DFT results

Crystal & Space group & System & observed & Functional & Remark & Result \\
\hline
KNbO3 & Amm2 & - & - & DFT-PBE & - & calculated minimum direct energy gap 3.069 eV \\
FeB-type YNi & #62 & ε$_{biax}$ = +0.8% in the (001) plane & unstrained YNi (Pnma): volume = 20.34 Å³/atom (diffraction) & DFT-PBEsol & - & atomic volume 19.4 A^3/atom \\
PbGeO$_{2}$ & #129 & - & - & HSE03 & - & calculated E$_{g}$ 1.97 eV \\
In4PAs2Sb & Pm & +0.75% biaxial strain in the (001) plane & - & DFT (LDA) & - & calculated E$_{g}$ 0.00 eV \\
FeMo$_{2}$ & #164 & P$\bar{3}$m1 site ordering, fraction of unlike pairs = 42% & - & DFT (LDA) & doubtful: it includes the strain energy of another functional's geometry & energy difference ΔE with respect to the P$\bar{3}$m1 arrangement having 50% dissimilar-atom pairs -15.62 meV atom⁻¹ \\
RuCuAl$_{4}$ & #65 & ε$_{biax}$ = +1% in the (100) plane & - & DFT (LDA) & - & atomic volume 13.8 A^3/atom \\
ordered Sn$_{0.5}$Ge$_{0.5}$Te & - & 2D sheet, +2% in-plane biaxial strain & - & DFT-PBEsol & doubtful & EA 3.37 eV \\
GeSc2Te4 & - & sheet & - & DFT (LDA) & - & average electron effective mass 1.33 m₀ \\